DFT results

We ran WC on CdSnO₃ (cadmium metastannate) [C2/m, No. 12] ((001) plane strained biaxially by -3%, remaining dimensions unchanged) and found that its calculated minimum direct band gap is 0.795 eV. Experiment gives unstrained CdSnO3 (Pnma) a band gap of 3.0 eV (powder).

When BaNi2PAs [I4mm] is calculated with DFT (LDA), the atomic volume is 17.9 Å3/atom.

We ran PBE+D3(BJ) on SrO (strontia) [P4/nmm, No. 129] and found that its hole effective mass (harmonic mean over directions) is 1.466 m₀.

When Nb₃W₄Mo [Cmm2, No. 35] ((001)-plane biaxial strain: -2%) is calculated with DFT (PBE), the lattice constant a is 3.148 Å, the length of lattice vector b is 4.455 Å, the cell parameter along the c axis is 18.74 Å, the density is 14.03 g/cm3, the mean nearest-neighbor separation is 2.727 Å and the minimum distance from W to its nearest neighbors is 2.727 Å.

When Zn₂SbBr [P3m1, No. 156] is calculated with PBE+D3(BJ), the lattice constant a is 4.399 Å, the cell parameter along the c axis is 6.868 Å, the density is 4.796 g/cm3, the mean nearest-neighbor separation is 2.604 Å, the minimum distance from Br to its nearest neighbors is 2.767 Å and the first-shell Br bond distance (max.) is 2.924 Å.

When ZrPtS4 [P2/c] (at 1 GPa) is calculated with r2SCAN+D3(BJ)-ATM, the effective mass of electrons is 1.02 m₀.

We ran rSCAN on Ga2AlP3 [P3m1] and found that its calculated band gap is 1.78 eV.

We ran GFN1-xTB (tight binding) on HfTi3O8 [Immm] (+2.4% biaxial strain in the (001) plane) (remark: doubtful) and found that its effective mass of electrons is 1.44 m₀.

We ran PBE+D3(BJ) on CdSiCS [P3m1, No. 156] and found that its atomic volume is 15.4 Å3/atom.

When ordered Ga₀.₂₅Al₀.₇₅N [Cm, No. 8] is calculated with DFT (r2SCAN), the effective mass of electrons is 0.28 m₀.

We ran DFT (r2SCAN) on ScAu₂MnO₄ [P3̄m1, No. 164] and found that its calculated band gap is 0.00 eV.

When LuScGaAlO₆ [Cm, No. 8] is calculated with MACE-MPA-0 (machine-learned potential), the frequency of the lowest Γ-point optical mode (negative values denote imaginary frequencies) is 97.73 cm⁻¹.

When h-tungstic oxide [P6/mmm, No. 191] (uniaxial [11̄00] strain of +3%) is calculated with DFT (PBEsol), the calculated minimum direct band gap is 1.154 eV. As measured, unstrained WO3 (P21/c) has a smallest direct gap of 3.5 eV (direct optical gap, photoelectrochemical).

When ordered Zr₀.₅Ti₀.₅CrFe [Amm2, No. 38] is calculated with PET-OMat-S (machine-learned potential) (remark: without LO-TO splitting), the highest phonon wavenumber at q = 0 (without LO–TO splitting) is 346 cm⁻¹.

We ran DFT (PBEsol) on Ta3SiC4 [P-43m] and found that its bulk modulus is 220 GPa.

We ran DFT (PBE) on a two-dimensional structure of InS (indium(II) sulfide) (biaxial in-plane strain ε = -0.5%) and found that its ionization potential (IP) is 5.76 eV.

When Fe₃ZnN [Pm3̄m, No. 221] is calculated with DFT (PBE), the frequency of the lowest Γ-point optical mode (negative values denote imaginary frequencies) is 175.7 cm⁻¹.

We ran SevenNet-0 (machine-learned potential) on HfTaO₄ [P4̄m2, No. 115] and found that its c44 is 28.36 GPa, its Poisson's ratio (Voigt–Reuss–Hill average) is 0.362, its v_L (polycrystal) is 4.850 km/s, its shear sound speed (polycrystalline) is 2.258 km/s and its θ_D from the mean sound velocity is 339.8 K.

When Pb2OFCl [Cmme] (+2.4% biaxial strain in the (001) plane, other dimensions held) is calculated with DFT (PBE), the mean nearest-neighbor separation is 2.558 Å, the minimum distance from O to its nearest neighbors is 2.354 Å and the first-shell O bond distance (max.) is 2.354 Å.

When Pt3Si7 [Im-3m] is calculated with DFT (PBE), the atomic volume is 16.2 Å3/atom.

When ordered AlIn₀.₅Ga₀.₅O₃ [R3, No. 146] (at 6 GPa) is calculated with HSE06@PBE, the calculated band gap is 5.18 eV.

We ran DFT (r2SCAN) on Ti₂NiSi₆ [I4/mmm, No. 139] and found that its formation energy is -0.36 eV atom⁻¹.

When ordered Mn₃Al₀.₅Ga₀.₅C [P4/mmm, No. 123] is calculated with DFT (PBE), the atomic volume is 11.0 Å3/atom.

When ideal beta-cristobalite germanium oxide is calculated with DFT (PBEsol), the formation energy is -1.54 eV atom⁻¹. Measurements on GeO2 (phase not stated) find a formation enthalpy of -580 kJ/mol (298 K).

We ran GW (G₀W₀@PBE) on LiCuBr2 [P-4m2] (-0.75% biaxial strain in the (001) plane) and found that its calculated minimum direct band gap is 3.142 eV.

When GaY₃N₄ [P4̄3m, No. 215] is calculated with DFT (PBEsol), the Hill shear modulus is 31.40 GPa, the Hill-averaged Young's modulus is 86.95 GPa, the c11 is 148.1 GPa, the c12 is 114.2 GPa and the c44 is 47.33 GPa.

When ordered Ga₀.₅Al₀.₅N [R3̄m, No. 166] is calculated with DFT (PBE) (remark: without LO-TO splitting), the highest phonon wavenumber at q = 0 (without LO–TO splitting) is 665 cm⁻¹.

We ran MACE-MPA-0 (machine-learned potential) on Pb₂InAsO₆ [P4/mmm, No. 123] and found that its c11 is 210.4 GPa, its c12 is 97.00 GPa, its c13 is 76.16 GPa, its c33 is 197.1 GPa and its c44 is -41.21 GPa.

When ordered WSe₁.₅Te₀.₅ [P6̄m2, No. 187] (P3m1 atomic arrangement with 9% mixed pairs) is calculated with PBE+D3(BJ), the atomic volume is 20.9 Å3/atom.

When BiSb₃Te₆ [Pm, No. 6] (uniaxial [010] strain of -3%) is calculated with PET-OMat-S+D3(BJ) (machine-learned potential), the atomic volume is 32.1 Å3/atom.

When Ag2Cd [P63/mmc] is calculated with PET-MAD-S 1.6 (machine-learned potential), the formation energy is 0.06 eV atom⁻¹.

We ran DFT (PBEsol) on Co2Ni2GeSi3 [Pm] (-1% uniaxial strain along [001]) and found that its near-Fermi-level density of states (DOS, window half-width ≈ 0.2 eV) is 0.339 states/eV per atom, its strain-induced change in total energy is 0.602 meV atom⁻¹ and its σ (uniaxial, tension positive) is -1.630 GPa.